| Formula | Symmetry | System | Functional | Remark | Result | measured |
|---|---|---|---|---|---|---|
| MoO$_{3}$ | - | 2D sheet, uniaxial ΔL/L$_{0}$ = -1% along the in-plane direction orthogonal to a shortest lattice vector | HSE03 | - | electron affinity (EA) 6.7 eV | - |
| Zr$_{2}$N$_{2}$S | #194 | uniaxially strained by +3% along [1$\bar{1}$00] | DFT (LDA) | - | lattice constant a 3.640 Å; lattice parameter c 12.54 Å; crystallographic density D$_{x}$ 5.720 g/cc; mean nearest-neighbor separation 2.244 Å; minimum first-shell coordination distance d$_{min}$ of Zr 2.115 Å; longest Zr–X distance (X = first-shell neighbor) 2.147 Å | unstrained Zr2N2S (P63/mmc): a = 3.602, c = 12.817 Å (powder, diffraction) |
| VSe$_{2}$ | #164 | cell parameters taken from HfSe$_{2}$ | hybrid DFT (HSE06) | - | maximum spin magnetic moment on a single atom 1.460 Bohr magnetons | - |
| SnSSe | - | 2D sheet | DFT-PBEsol | doubtful | IP 6.3 eV | - |
| In2AsSb | P-4m2 | - | DFT-PBE | - | volume 33 Å³ per atom | - |
| W2AlN | P63/mmc | -1% biaxial strain in the (11-20) plane | DFT-PBE | - | strain along the (11$\bar{2}$0) plane normal 1.148 % | - |
| GaAlSb2 | P-4m2 | - | SevenNet-l3i5 (machine-learned potential) | without LO-TO splitting | highest optical phonon frequency at Γ 270 cm^-1 | - |
| LiCaAlP$_{2}$ | #47 | -2.25% equibiaxial strain in (001) | DFT (LDA) | - | volume 23 Å³ per atom | - |
| Gd$_{6}$Co$_{6}$AsP$_{16}$ | #217 | - | PBE+U | - | maximum spin magnetic moment on a single atom 6.890 Bohr magnetons | - |
| Zn6S5Se | P3m1 | - | PET-MAD-S 1.6 (machine-learned potential) | - | volume 20 Å³ per atom | - |
| CsGaS$_{2}$-mC16 | #15 | under biaxial strain of +2.4% in the (001) plane, other dimensions fixed | RPBE | - | theoretical smallest direct gap 2.916 eV | - |
| ordered Hg$_{0.5}$Zn$_{0.5}$Al$_{3}$ | #123 | +1.2% equibiaxial strain in (110) | DFT-PBEsol | doubtful | strain energy E$_{s}$ 2.179 meV/atom | - |